α-NaVO3; HSE06; lattice parameter a: 10.69 angstrom; unit-cell edge length b: 9.655 angstrom; lattice constant c: 5.893 angstrom; vs measured: a = 10.543, b = 9.458, c = 5.876 Å (powder XRD, on the paper's own axes)
monoclinic GaAlP2 (space group #5), Mg at the Al position (site 2 of 4), 1/8 substitution; r2SCAN; lattice parameter a: 7.727 angstrom; unit-cell edge length b: 22.07 angstrom; lattice constant c: 5.470 angstrom; average of the 4 shortest interatomic distances from the doping site: 2.490 angstrom; volumetric strain based on volume per atom: 1.018 %
orthorhombic Cu2SiSSe2 (space group #36), Al at the Si position, 1/6 substitution; r2SCAN; lattice parameter a: 11.41 angstrom; unit-cell edge length b: 6.589 angstrom; lattice constant c: 6.254 angstrom; average of the 4 shortest interatomic distances from the doping site: 2.327 angstrom; volumetric strain based on volume per atom: 0.538 %
HfMoSn2Se8, Bi at the Sn position in a sheet, 1/6 substitution; r2SCAN (remark: doubtful: the cells may differ in a second way, such as a distortion that only some of them made, so their differences needn't come from the stated change); lattice parameter a: 7.533 angstrom; unit-cell edge length b: 13.55 angstrom; ΔA_atom/A_atom: 2.954 %